Simulation summary

With PBE, we obtain for a two-dimensional crystal of InTe a CBM depth below vacuum of 4.05 eV.
Calculations on Ca3BPO3 [#194] with PBEsol yield a Hill-averaged shear modulus G_H of 46.52 GPa, an aggregate Young's modulus Y (VRH) of 114.3 GPa, an elastic stiffness c11 of 165.7 GPa, an elastic stiffness c12 of 45.88 GPa and an elastic stiffness c13 of 31.80 GPa.
With rigid-ion Morse (force field), we obtain for FeCr3O6 [#146] (under biaxial strain of -3% in the (0001) plane) a strain-induced change in total energy of 23.01 meV per atom and an average in-plane stress (tensile positive) of -13.05 GPa.
With HSE06, we obtain for CdI2-type HfSe2 a calculated bandgap of 1.03 eV. As measured, it has a band gap of 1.13 eV (n-type).
With PBE+D3(BJ), we obtain for GaInS2 [#187] a m_e* of 0.16 mₑ.
With PBEsol, we obtain for VMoTe4 [#187] (under biaxial strain of +0.75% in the (0001) plane) a N(E) within ~0.2 eV of E_F of 0.254 states/eV per atom, a spin polarization ratio near the Fermi energy of -36.44 % and a maximum local spin moment of 1.011 μB.
With PBEsol, we obtain for anatase-type ZrO2 a lattice constant a of 4.001 angstrom, a c-axis length of 10.66 angstrom, a density of 4.796 g/cm³ and a mean nearest-neighbour distance of 2.067 angstrom. As measured, ZrO2 (phase not stated) has a density of 6.1 g/cm³ (ceramic, hot isostatically pressed).
With RPBE, we obtain for Pt3Ti2Zr2Si5 [#5] (remark: doubtful: it includes the strain energy of another functional's geometry) a formation energy per atom of -0.52 eV per atom.
Calculations on GeO2 [#155] with HSE06 yield a calculated lowest direct bandgap of 5.056 eV. When GeO2 (rutile, P42/mnm) is measured, the band gap is 4.68 eV (10 K, optical absorption).
With MACE-MPA-0 (machine-learned potential), we obtain for Al2GaP2As [#44] (remark: without LO-TO splitting) a highest Γ-point phonon frequency of 415 cm-1.
With PBEsol, we obtain for HgAgNaO2 [#107] a V/N of 15.3 Å³ per atom.
Calculations on CsCl-type RhFe with MACE-MPA-0 (machine-learned potential) yield a longitudinal sound velocity v_l (polycrystalline) of 5.378 km s⁻¹, a polycrystalline transverse sound velocity of 2.493 km s⁻¹ and an elastic-constant Debye temperature T_D of 349.2 K.
Calculations on Fe9Sr4O17 [#5] with PBE+U yield a formation energy per atom of -2.09 eV per atom.
With PBE, we obtain for rock-salt HgS (remark: doubtful: it includes the strain energy of another functional's geometry) a formation energy per atom of 0.00 eV per atom. Experimentally, HgS (α (cinnabar), P3121) has a formation enthalpy of -58.2 kJ/mol (298 K).
Calculations on PbMgSSe [#160] (under biaxial strain of -2.4% in the (11-20) plane) with PBE yield a strain along the (11-20) plane normal of 2.174 %.
With PET-OMat-S+D3(BJ) (machine-learned potential), we obtain for LiSbSe2 [I41/amd] (-0.75% biaxial strain in the (100) plane) a strain-induced change in total energy of 1.051 meV per atom and an average in-plane stress (tensile positive) of -1.041 GPa.